Computed values

polar orthorhombic (Pca21) HfO2 with Ce on 12.5% of the cation sites, with the dopants clustered on neighbouring sites, stress-free, Hf28Ce4O64 cell by PBEsol => lattice constant a 5.263 Å, lattice constant b 5.073 Å, lattice constant c 5.102 Å
SrSnO3 crystallized in a perovskite lattice, (001) film at +1% biaxial strain, space group Pnma, pseudocubic axes a ≤ b by LDA (remark: not checked against measurements) => lattice constant a 4.046 Å, lattice constant b 4.046 Å, lattice constant c 3.972 Å, volume per formula unit 65.01 Å³, mean bond angle at the anions that join octahedra 155.7 degrees
ThCr2Si2-type Ir2YSi2 by r²SCAN => lattice constant a 4.063 Å, lattice constant c 9.930 Å [lab value: a = 4.048 Å (ThCr2Si2-type (low-temperature polymorph), 300 K, powder XRD)]
wurtzite Al0.75Sc0.25N with Ca on 2.08% of the cation sites and Zr on 2.08% of the cation sites, stress-free, one quasi-random Al34Sc12ZrCaN48 cell by r²SCAN (remark: not checked against measurements) => lattice constant a 3.247 Å, lattice constant c 5.035 Å
Sc-substituted AlN in the rocksalt structure (Sc cation-site fraction 12.5%), stress-free, one quasi-random Al42Sc6N48 cell by PBEsol => lattice constant a 4.110 Å
Ca-substituted ZnO in the rocksalt structure (Ca cation-site fraction 4.17%), stress-free, one quasi-random Zn46Ca2O48 cell by r2SCAN+rVV10 (remark: not checked against measurements) => lattice constant a 4.276 Å
Ba2SnO4 member of the Ruddlesden-Popper homologous series, stress-free, space group I4/mmm, the ideal Ruddlesden-Popper cell's axes a ≤ b by r2SCAN+rVV10 => lattice constant a 4.144 Å, lattice constant b 4.144 Å, lattice constant c 13.277 Å, volume per formula unit 113.98 Å³
wurtzite GaN co-doped with Zn (16.7% of cation sites) and Hf (16.7% of cation sites), stress-free, one quasi-random Ga32Zn8Hf8N48 cell by LDA (remark: not checked against measurements) => lattice constant a 3.230 Å, lattice constant c 5.172 Å
rutile TiO2 with 1 Be for Ti and 1 O vacancy in 12 formula units, lowest arrangement found, stress-free, space group P1, the ideal rutile cell's axes a ≤ b by PBEsol (remark: not checked against measurements) => lattice constant a 4.610 Å, lattice constant b 4.617 Å, lattice constant c 2.926 Å, volume per formula unit 31.13 Å³, largest deviation of a cell angle from 90° 1.0 degrees
Al/V co-substituted rutile TiO2 (1 Al and 1 V per 16 f.u., each replacing one Ti), lowest arrangement found, stress-free, space group Cm, the ideal rutile cell's axes a ≤ b by r2SCAN+rVV10 (remark: not checked against measurements) => lattice constant a 4.575 Å, lattice constant b 4.575 Å, lattice constant c 2.939 Å, volume per formula unit 30.76 Å³, largest deviation of a cell angle from 90° 0.4 degrees
polar o-HfO2 with 3.12% of the cations replaced by Ba and 1.56% of the O sites left vacant as compensation, (111) film at +3% biaxial strain, one quasi-random Hf31BaO63 cell by PBEsol (remark: not checked against measurements) => lattice constant a 5.322 Å, lattice constant b 5.086 Å, lattice constant c 5.115 Å
rutile-phase TiO2 with 1 magnesium substituted for titanium and 1 interstitial magnesium for every 16 formula units, lowest arrangement found, stress-free, space group Cm, the ideal rutile cell's axes a ≤ b by PBEsol (remark: not checked against measurements; the rutile cell can't hold a distortion that may lower it) => lattice constant a 4.636 Å, lattice constant b 4.730 Å, lattice constant c 2.933 Å, volume per formula unit 32.15 Å³, largest deviation of a cell angle from 90° 1.5 degrees
wurtzite AlN with Zn on 16.7% of the cation sites and Hf on 16.7% of the cation sites, (0001) film at +1% biaxial strain, one quasi-random Al32Zn8Hf8N48 cell by r²SCAN (remark: not checked against measurements) => lattice constant a 3.251 Å, lattice constant c 5.019 Å
polar orthorhombic ZrO2 with Si substituting for 6.25% of the cations, (111) film at +1% biaxial strain, one quasi-random Zr30Si2O64 cell by PBEsol (remark: not checked against measurements; the polar phase is strongly distorted) => lattice constant a 5.283 Å, lattice constant b 5.070 Å, lattice constant c 5.051 Å
NdLuO3 crystallized in a perovskite lattice, stress-free, space group Pnma, pseudocubic axes a ≤ b ≤ c by r2SCAN+rVV10 => lattice constant a 4.111 Å, lattice constant b 4.111 Å, lattice constant c 4.119 Å, volume per formula unit 69.56 Å³
sphalerite-type Al0.67Sc0.33N with 4.17% Ca occupancy of the cation sites and 4.17% O occupancy of the anion sites, stress-free, one quasi-random Al30Sc16Ca2N46O2 cell by PBEsol (remark: not checked against measurements) => lattice constant a 4.563 Å
Lu-substituted AlN in the layered hexagonal phase, kept flat, with Lu at 8.33% cation-site occupancy, stress-free, one quasi-random Al44Lu4N48 cell by PBEsol (remark: not checked against measurements) => lattice constant a 3.352 Å, lattice constant c 4.212 Å
Sc-substituted AlN in the layered hexagonal phase, kept flat, with Sc at 25% cation-site occupancy, clamped to the wurtzite phase's (0001) plane at -1% biaxial strain, one quasi-random Al36Sc12N48 cell by r²SCAN (remark: not checked against measurements) => lattice constant a 3.191 Å, lattice constant c 4.533 Å
cadmium telluride [F-43m, #216] by RPBE => lattice constant a 6.717 Å [lab value: a = 6.48 Å (zincblende, 300 K)]
LaScO3 crystallized in a perovskite lattice, (111) film at +2% biaxial strain, space group P21/c, pseudocubic axes a ≤ b ≤ c by r2SCAN+rVV10 (remark: not checked against measurements) => lattice constant a 4.062 Å, lattice constant b 4.062 Å, lattice constant c 4.090 Å, volume per formula unit 67.41 Å³, mean bond angle at the anions that join octahedra 148.4 degrees, largest deviation of a cell angle from 90° 1.7 degrees
cubic tantalum nitride by RPBE (remark: the lattice has imaginary phonons at 295 K in one or more functionals) => lattice constant a 4.4392 Å [lab value: a = 4.323 Å (cubic, combustion-synthesized powder)]
polar orthorhombic (Pca21) ZrO2 with Nb on 3.12% of the cation sites and N on 1.56% of the anion sites, stress-free, one quasi-random Zr31NbO63N cell by PBEsol (remark: not checked against measurements) => lattice constant a 5.255 Å, lattice constant b 5.045 Å, lattice constant c 5.069 Å
(B, F) co-doped rutile TiO2 with 1 B replacing Ti and 1 F replacing O in 8 formula units, lowest arrangement found, stress-free, space group P1, the ideal rutile cell's axes a ≤ b by r2SCAN+rVV10 (remark: not checked against measurements) => lattice constant a 4.574 Å, lattice constant b 4.662 Å, lattice constant c 2.915 Å, volume per formula unit 31.08 Å³, largest deviation of a cell angle from 90° 0.5 degrees
D019 Rh3Mo [P6_3/mmc, #194] by r²SCAN => lattice constant a 5.462 Å, lattice constant c 4.337 Å [lab value: a = 5.456, c = 4.35 Å]
rock-salt LaSe [Fm-3m] by RPBE (remark: without dispersion, so weakly bound layers or chains may lie too far apart) => lattice constant a 6.160 Å [lab value: a = 6.067 Å (NaCl type (B1), powder, synchrotron x-ray diffraction)]
layered hexagonal (held flat) GaN with Mg on 8.33% of the cation sites and Nb on 4.17% of the cation sites, stress-free, one quasi-random Ga42Mg4Nb2N48 cell by r2SCAN+rVV10 (remark: not checked against measurements) => lattice constant a 3.334 Å, lattice constant c 4.665 Å
Zn+V co-substituted AlN in the zinc blende structure (cation site fractions: Zn 4.17%, V 2.08%), stress-free, one quasi-random Al45Zn2VN48 cell by LDA (remark: not checked against measurements) => lattice constant a 4.352 Å
wurtzite AlN co-doped with Zn (4.17% of cation sites) and Hf (4.17% of cation sites), stress-free, one quasi-random Al44Zn2Hf2N48 cell by HSE06 (remark: not checked against measurements) => lattice constant a 3.133 Å, lattice constant c 4.991 Å
rutile TiO2 supercell (8 formula units) with 2 Zr substituting for Ti, one quasi-random cell, stress-free, space group P1, the ideal rutile cell's axes a ≤ b by LDA (remark: not checked against measurements) => lattice constant a 4.623 Å, lattice constant b 4.623 Å, lattice constant c 2.997 Å, volume per formula unit 32.03 Å³, largest deviation of a cell angle from 90° 0.1 degrees
polar o-ZrO2 with 12.5% of the cations replaced by Sm and 3.12% of the O sites left vacant as compensation, stress-free, one quasi-random Zr28Sm4O62 cell by r²SCAN (remark: not checked against measurements; a more distorted form of the stress-free polar phase is lower) => lattice constant a 5.316 Å, lattice constant b 5.128 Å, lattice constant c 5.189 Å
AgPd5P [P4/mmm, #123] by r²SCAN => lattice constant a 3.9302 Å, lattice constant c 6.9246 Å
polar orthorhombic (Pca21) HfO2 with Sc on 12.5% of the cation sites and compensating vacancies on 3.12% of the O sites, (111) film at 0% biaxial strain, one quasi-random Hf28Sc4O62 cell by LDA (remark: not checked against measurements) => lattice constant a 5.147 Å, lattice constant b 4.991 Å, lattice constant c 5.019 Å